Calculated properties

the Hf2N2Se(100) surface [Immm] (3.6 Å film) was studied in GGA-PBEsol, where its ionization energy equals 5.1 eV.
Within r²SCAN, a neutral In vacancy (site 1 of 2) in In2Ga6N7As [P3m1] (48-atom cell, from the pure elements) is found to have an E_f of 5.2 eV.
Pd5Mg [R32] was studied in r2SCAN-L, where its mean density of states in a window of roughly ±0.4 eV centred on EF equals 1.267 states/eV per atom.
the gold(0001) surface [R-3m] (4.8 Å film) was studied in r²SCAN, where its mean nearest-neighbour distance equals 2.890 Å, its slab thickness d between the centres of the outermost atoms equals 2.580 Å and its smallest interatomic separation equals 2.890 Å.
The (110) surface of WRu2Ga [P4/mmm] (6.3 Å film) was studied in r²SCAN, where its mean nearest-neighbour distance equals 2.568 Å, its slab thickness d between the centres of the outermost atoms equals 4.905 Å and its smallest interatomic separation equals 2.537 Å.
the Ga3AuLa3Ge2(10-10) surface [P-62m] (12.6 Å film) was studied in vdW-DF2, where its mean density of states in a window of roughly ±0.2 eV centred on EF equals 0.470 states/eV per atom.
ordered Ba0.5Sr0.5SnZnSb2 [Cm] was studied in r²SCAN, where its mean density of states in a window of roughly ±0.4 eV centred on EF equals 0.123 states/eV per atom and its ΔH_mix relative to BaSnZnSb2 (Cmc21) and SrSnZnSb2 (Cmc21) equals 3.541 meV/atom.
Experimentally, In0.5Ga0.5N (alloy, wurtzite, P63mc) has a band gap of 1.75 eV (film, 295 K, optical absorption). ordered In0.5Ga0.5N [Cm] was studied in DD-RSH-CAM, where its calculated largest spacing between adjacent energy levels near the Fermi level equals 1.738 eV and its calculated energy separation between the highest filled and lowest empty states equals 1.738 eV.